Calculated properties

Compound	Symmetry	Functional	Remark	Result	lab value
CdMnTe₂	P3m1	SevenNet-0 (machine-learned potential)	not the ground state	shear modulus (Hill average) 7.75 GPa; Young's modulus (Hill average) 21.66 GPa; elastic constant C11 44.88 GPa; elastic constant C12 31.37 GPa; elastic constant C13 27.37 GPa; elastic constant C33 54.64 GPa	-
InGa₅N₄As₂	Cm	MACE-MPA-0 (machine-learned potential)	-	shear modulus (Hill average) 33.70 GPa; Young's modulus (Hill average) 88.31 GPa	-
fcc Ti	-	PET-MAD-S 1.6 (machine-learned potential)	-	shear modulus (Hill average) 20.20 GPa; Young's modulus (Hill average) 56.21 GPa; elastic constant C11 94.56 GPa; elastic constant C12 81.69 GPa; elastic constant C44 41.32 GPa; Poisson's ratio (Hill average) 0.391	Ti (P63/mmc): shear modulus 46 GPa (ultrasonic pulse-echo), Young's modulus 116 GPa (ultrasonic pulse-echo), Poisson's ratio 0.34 (>99% pure)
Zn₅S₂Se₂Te	I4̄m2	PBEsol	-	shear modulus (Hill average) 29.02 GPa; Young's modulus (Hill average) 75.99 GPa; elastic constant C11 114.7 GPa; elastic constant C12 32.35 GPa; elastic constant C13 54.04 GPa	-
Co₂Ni₂GeSi₃	Pm	GFN1-xTB (tight binding)	-	shear modulus (Hill average) 52.47 GPa; Young's modulus (Hill average) 137.5 GPa	-
Be3MgO4	Amm2	MACE-MPA-0 (machine-learned potential)	-	shear modulus (Hill average) 67.64 GPa; Young's modulus (Hill average) 177.3 GPa; Poisson's ratio (Hill average) 0.311; longitudinal speed of sound in a polycrystal 9.402 km/s; transverse speed of sound in a polycrystal 4.926 km/s; elastic Debye temperature 801.0 K	-
YAlN₂	P4/mmm	PET-OMat-S (machine-learned potential)	-	shear modulus (Hill average) 134.8 GPa; Young's modulus (Hill average) 322.1 GPa; elastic constant C11 366.7 GPa; elastic constant C12 58.49 GPa; elastic constant C13 97.40 GPa; elastic constant C33 341.3 GPa	-
CuCdZn₄O₆	Cm	SevenNet-l3i5 (machine-learned potential)	-	shear modulus (Hill average) 26.55 GPa; Young's modulus (Hill average) 73.98 GPa; Poisson's ratio (Hill average) 0.393; longitudinal speed of sound in a polycrystal 5.162 km/s; transverse speed of sound in a polycrystal 2.166 km/s; elastic Debye temperature 309.8 K	-